First-principles data

InGaTe3 in Cmc21; HSE06+D3(BJ) (remark: without LO-TO splitting); highest zone-center phonon frequency 243 cm⁻¹
monoclinic MnSbO2I in P2_1/m; mTASK (remark: not the ground state); net magnetic moment 1.00 μB per atom
monoclinic LaYPd2O5 in Pm; r2SCAN+D3(BJ)-ATM; mean electron effective mass 1.40 electron masses
orthorhombic AgPtCuAl in Pmmm; OFR2; density of states within about 0.2 eV of the Fermi level 0.367 states/eV per atom; mean Fermi velocity 7.086 10⁵ m/s
tetragonal Ni2CuAl in I4/mmm; MS-B86bl; density of states within about 0.2 eV of the Fermi level 0.332 states/eV per atom; mean Fermi velocity 6.616 10⁵ m/s; energy relative to the P4/mmm structure 11.72 meV/atom
tetragonal VAu4 in I4/mmm, +3% (001) biaxial strain; r2SCAN-L; density of states within about 0.2 eV of the Fermi level 0.689 states/eV per atom; energy relative to the unstrained cell 9.450 meV/atom; mean in-plane stress, positive in tension 2.739 GPa
K2NiF4-type calcium orthosilicate, -1% (100) biaxial strain; DFT (r2SCAN) (remark: without LO-TO splitting); highest zone-center phonon frequency 780 cm⁻¹
monoclinic La4Al4SeS in C2/m; DFT (PBEsol); density of states within about 0.2 eV of the Fermi level 0.398 states/eV per atom
In5PAs2Sb2 in Imm2, +1.2% shear strain between [100] and [001]; DFT (PBEsol); lowest optical phonon at the zone centre (negative if imaginary) 37.22 cm⁻¹
rhombohedral CsScSSe in R3m; DFT (PBEsol); formation energy -1.66 eV per atom
L10 IrMn in P4/mmm, +1.5% uniaxial strain along [001]; hybrid DFT (HSE06); volume 14.5 Å³ per atom [experiment: unstrained IrMn (P4/mmm): volume 13.53 Å³/atom (diffraction)]
rhombohedral Ba2SrMnReO8 in R3m; DFT-LDA; net magnetic moment 0.19 μB per atom